Calculated properties

WNb3 in P4/mmm / PET-OMat-S (machine-learned potential) / bulk modulus: 197 GPa
NbMn in #65 / GGA-PBE / bulk modulus: 181 GPa
YAl2 in Fd-3m / r2SCAN meta-GGA / bulk modulus: 85 GPa [lab value: bulk modulus 80 GPa]
Y$_2$GaN$_3$ in #139, cell parameters taken from Y$_2$InN$_3$ / PET-OMat-S (machine-learned potential) / bulk modulus: 99 GPa
hexagonal close-packed palladium / r2SCAN meta-GGA / bulk modulus: 184 GPa [lab value: Pd (Fm-3m): bulk modulus 180.8 GPa (300 K)]
CaCdAsBr in #187 / GGA-PBE / bulk modulus: 34 GPa
Hf$_4$AlN$_3$ in #194 / PET-OMat-S (machine-learned potential) / bulk modulus: 189 GPa
diamond cubic Si in Fd-3m / GGA-PBE / bulk modulus: 88 GPa [lab value: bulk modulus 97.83 GPa (diamond, single crystal, from stiffness constants)]
Ni$_6$GeSi$_5$ in #25 / PET-OMat-S (machine-learned potential) (remark: doubtful: it relaxed to a cell whose proportions differ from the given one's by over 8%) / bulk modulus: 168 GPa
GaBNP in #156, cell parameters taken from InBNP / PET-OMat-S (machine-learned potential) / bulk modulus: 47 GPa
NbWMoSi$_6$ in #42 / PET-MAD-S 1.6 (machine-learned potential) / bulk modulus: 180 GPa
In2AlSb3 in P-3m1 / r²SCAN+SOC / bulk modulus: 57 GPa
Fe$_3$GaN in #221 / PET-OMat-S (machine-learned potential) / bulk modulus: 142 GPa
ordered Sn$_{0.5}$Si$_{0.5}$C in #160 / GGA-PBE / bulk modulus: 158 GPa
Mg$_4$PTe$_2$Br in #25 / PET-MAD-S 1.6 (machine-learned potential) / bulk modulus: 30 GPa
magnesium selenide (MgSe) in #216, cell parameters taken from MgS / r²SCAN+D4 / bulk modulus: 90 GPa [lab value: MgSe (Fm-3m): bulk modulus 62.8 GPa (powder, energy-dispersive X-ray diffraction under pressure)]
Cu$_2$InAlTe$_4$ in #82 / SevenNet-l3i5 (machine-learned potential) / bulk modulus: 46 GPa
hexagonal Li3Sb in P63/mmc / GGA-PBEsol / bulk modulus: 28 GPa
zinc indium sulfide (ZnIn$_2$S$_4$) in #227, cell parameters taken from NiIn$_2$S$_4$ / PET-OMat-S (machine-learned potential) / bulk modulus: 85 GPa
HfNi$_4$Sn in #216 / PET-OMat-S (machine-learned potential) / bulk modulus: 163 GPa
technetium trioxide (TcO$_3$) in #221 / PET-MAD-S 1.6 (machine-learned potential) / bulk modulus: 227 GPa
cubic magnesium stannide / r2SCAN meta-GGA / bulk modulus: 46 GPa [lab value: bulk modulus 41.3 GPa (Voigt average from measured stiffnesses)]
ordered Cd$_{0.875}$Zn$_{0.125}$Se in #156 / PET-OMat-S (machine-learned potential) / bulk modulus: 46 GPa
FeAl$_2$ in #139, cell parameters taken from RuAl$_2$ / GGA-PBEsol / bulk modulus: 104 GPa
K2NaAlAs2 in Ibam / GGA-PBE / bulk modulus: 22 GPa
wurtzite InAs in P63mc / SevenNet-l3i5+D3(BJ) (machine-learned potential) / bulk modulus: 54 GPa [lab value: InAs (zincblende, F-43m): bulk modulus 60 GPa]
HfMoN2 in P-6m2 / PET-OMAD-S (machine-learned potential) / bulk modulus: 240 GPa
GeTa4C4Sn in P3m1 / MACE-MPA-0 (machine-learned potential) / bulk modulus: 127 GPa
Ag$_4$Cu$_5$Sn$_2$Sb in #8 / PET-MAD-S 1.6 (machine-learned potential) (remark: doubtful: it relaxed to a cell whose proportions differ from the given one's by over 8%) / bulk modulus: 98 GPa
TaWMo$_2$N$_4$ in #25 / PET-MAD-S 1.6 (machine-learned potential) / bulk modulus: 280 GPa
ordered HgSe$_{0.5}$Te$_{0.5}$ in #156 / Stillinger-Weber (force field) / bulk modulus: 46 GPa
titanium orthosilicate (TiSiO$_4$) in #82 / rigid-ion Morse (force field) / bulk modulus: 109 GPa